Computed values

compound  space group  functional  cell volume per atom [Å³ per atom]  measured
plumbous bromide  P4/nmm  r2SCAN+rVV10  30.3  PbBr2 (Pnma): volume 30.34 Å³/atom (diffraction)